At the DFT (r2SCAN) level, the (11-20) surface of wurtzite MnTe (space group P63mc) (4.4 Å film) (remark: not the ground state) shows an electron affinity of 3.8 eV.
According to DFT (r2SCAN), the (10-11) CoPt$_{4}$ surface (space group R-3m) (9.4 Å thin film) (remark: doubtful) has a surface formation energy of 2.0 J/m^2.
According to hybrid DFT (HSE06), the (001) CsTiTe$_{2}$ surface (space group C2/c) (8.8 Å thin film) has a largest single-site spin moment (m$_{max}$) of 0.994 μ_B.
At the DFT (PBEsol) level, an Au dopant on an Ir site in Mg$_{2}$IrAl$_{3}$ (space group R-3m) (1 of 8 replaced) shows an electronic DOS in a window of about ±0.4 eV centered on the Fermi energy of 0.374 states/eV per atom.
At the r²SCAN+D3(BJ) level, a sheet of MoSSe (space group Pmma) (1 layer) shows an electron affinity of 4.2 eV.
According to r²SCAN+rVV10, MnPt$_{2}$Cu$_{6}$ (space group C2/m) (remark: not the ground state; doubtful: it includes the strain energy of another functional's geometry) has a formation enthalpy of -0.2 eV atom⁻¹.
At the DFT (r2SCAN) level, a Hg dopant on an Al site in fluorite-type PtAl$_{2}$ (1 of 16 replaced) shows an electronic DOS in a window of about ±0.4 eV centered on the Fermi energy of 0.366 states/eV per atom.
At the rev-vdW-DF2 level, Bi2Se2Te (space group Cm) shows a calculated electronic band gap of 0.3 eV. Measurements on Bi2Se2Te (alloy, R-3m) find a band gap of 0.25 eV (ARPES at 10-80 K).
At the DFT (r2SCAN) level, the (010) YHfNi$_{2}$Al$_{4}$ surface (space group Amm2) (8.1 Å thin film) shows a WF of 4.2 eV.
At the hybrid DFT (HSE06) level, the (100) SrAg$_{2}$Te$_{2}$ surface (space group I4/mmm) (8.4 Å thin film) shows a VBM depth below vacuum of 4.4 eV.
At the DFT (PBEsol) level, the (11-20) PdNiCu$_{2}$ surface (space group R-3m) (5.2 Å thin film) shows an average nearest-neighbor distance of 2.418 Å, a film thickness (nucleus to nucleus) of 4.165 Å and a shortest interatomic distance of 2.308 Å.
According to DFT (r2SCAN), PtAg$_{4}$ (space group I4/m) has a formation enthalpy of 0.0 eV atom⁻¹.
According to DFT (PBEsol), S substituting for O (site 3 of 3) in Y2V2O7 (space group C2/m) (1 in 21) has a substitutional energy of 3.2 eV.
According to r²SCAN+D3(BJ), ordered Hf$_{0.4}$Zr$_{0.6}$Se$_{0.8}$Te$_{1.2}$ (space group Cm) has an avg. interlayer spacing of 6.603 Å.
At the r²SCAN+rVV10 level, a Ni dopant on a Pd site in SrMgPdAg (space group R3m) (1 of 8 replaced) shows an electronic DOS in a window of about ±0.4 eV centered on the Fermi energy of 0.378 states/eV per atom.
At the HSE12 level, the (0001) surface of Bi2S3 (space group R-3c) (9.3 Å film) shows a VBM depth below vacuum of 5.3 eV.
At the r²SCAN+SOC level, I substituting for S in Sc4InS2 (space group P21/m) (1 in 8) shows an electronic DOS in a window of about ±0.4 eV centered on the Fermi energy of 0.631 states/eV per atom.
At the DFT (r2SCAN) level, Sr$_{3}$V$_{2}$O$_{8}$ (space group C2) (remark: doubtful) shows an orientationally averaged effective hole mass (harmonic average) of 2.083 m₀.
According to r²SCAN+SOC, the (110) cubic CaAuBi surface (19.4 Å thin film) has a surface formation energy of 0.7 J/m^2.
According to DFT (PBEsol), neutral P on the W site in monoclinic WP$_{2}$ (simulation box of 36 atoms) (remark: doubtful: the average over energy may be far from the value at the Fermi level itself, and can even change the other way) has an electronic DOS in a window of about ±0.4 eV centered on the Fermi energy of 0.292 states/eV per atom.
At the DFT (r2SCAN) level, Ba3CrN3 (space group P63/m) shows an electronic DOS in a window of about ±0.4 eV centered on the Fermi energy of 0.168 states/eV per atom.
At the DFT (r2SCAN) level, hexagonal RbK2Bi (space group P-6m2, no. 187) shows a calculated smallest direct gap of 0.387 eV.
According to DFT (PBEsol), the neutral Si vacancy in Lu$_{2}$Si$_{2}$O$_{7}$ (space group P4$_{1}$2$_{1}$2) (44-atom simulation cell, with respect to the elemental phases) has a formation energy E$_{f}$ of 12.8 eV.
According to DFT (r2SCAN), SrSbO3 (space group C2/m) has an electron effective mass m* of 0.34 m₀.
According to hybrid DFT (HSE06), a vanadium dopant on a Sc site in thortveitite-type Sc$_{2}$Si$_{2}$O$_{7}$ (1 of 8 replaced) has a unit-cell parameter a of 6.464 Å, a unit-cell parameter b of 8.486 Å, a cell length c of 4.677 Å, a mean dopant-site bond length (CN = 6) of 2.046 Å and a relative change in volume per atom of -0.963 %.
According to DFT (r2SCAN), neutral O at an interstitial site in VMoIr$_{6}$ (space group P-6m2) (simulation box of 24 atoms) has an electronic DOS in a window of about ±0.4 eV centered on the Fermi energy of 0.508 states/eV per atom.
According to PBEsol+D3, CuCd$_{2}$GaTe$_{2}$S$_{2}$ (space group C2) has an orientationally averaged effective hole mass (harmonic average) of 0.251 m₀.
At the DFT (PBEsol) level, the neutral I vacancy (site 1 of 2) in CsAuI$_{4}$O$_{12}$ (space group C2) (simulation box of 36 atoms) shows a total magnetic moment per cell of 1 μ_B and a largest single-site spin moment (m$_{max}$) of 0.411 μ_B.
At the DFT (PBEsol) level, a Zn dopant on an Al site (site 1 of 2) in ordered In$_{1.5}$Al$_{0.5}$O$_{3}$ (space group R-3) (1 of 4 replaced) shows a calculated largest spacing between adjacent energy levels near the Fermi level of 1.467 eV and a calculated gap between the highest occupied and lowest unoccupied levels of 0.000 eV.
At the SevenNet-0 (machine-learned potential) level, a Li dopant on a Zn site (site 4 of 5) in Sr$_{2}$CuZn$_{7}$ (space group C222) (1 of 21 replaced) shows a substitutional energy of 0.3 eV.
According to DFT (r2SCAN), the (110) HfTi$_{2}$Se surface (space group Cmcm) (9.9 Å thin film) has a surface formation energy of 2.0 J/m^2.
According to MS-PBEl, the (110) Ni$_{2}$GaSi surface (space group P4/mmm) (5.9 Å thin film) (remark: doubtful: it includes the strain energy of another functional's geometry) has a surface formation energy of 1.1 J/m^2.